Simulation summary

Crystal & Symmetry & Method & Remark & Result & lab value \\
\hline
tetragonal NpPd$_{2}$Ge$_{2}$ & P4/nmm & r²SCAN & - & maximum local magnetic moment 3.85 μB & - \\
triclinic NiFe$_{3}$O$_{6}$ & P1 & r2SCAN+U & the magnetic order is undecided & maximum local magnetic moment 3.87 μB; magnetization 0.47 T; energy change from FM to the most stable non-FM ordering -133.1 meV per magnetic atom & - \\
tetragonal bismuth ferrite & P4$_{1}$ & r2SCAN+U & - & maximum local magnetic moment 3.76 μB; magnetization 0.00 T; energy change from FM to the most stable non-FM ordering -151 meV per magnetic atom & BiFeO3 (rhombohedral R3c): saturation magnetisation = 0.0149 T (film, 298 K, weak ferromagnetism, maximum field 30 kOe, substrate contribution subtracted, magnetic hysteresis loop); BiFeO3 (R3c): ordered moment = 3.9 μB (for Fe, give or take 0.2, including the spin that spreads onto neighbouring oxygen, at 5 K, by inelastic neutron scattering, on a single crystal) \\
hexagonal Ti$_{5}$Sb$_{3}$ & P6$_{3}$/mcm & GGA-PBE & - & maximum local magnetic moment 0.28 μB; magnetization 0.09 T; absolute DOS spin polarization at E$_{F}$ 20 %; energy change from FM to the most stable non-FM ordering 2 meV per magnetic atom & - \\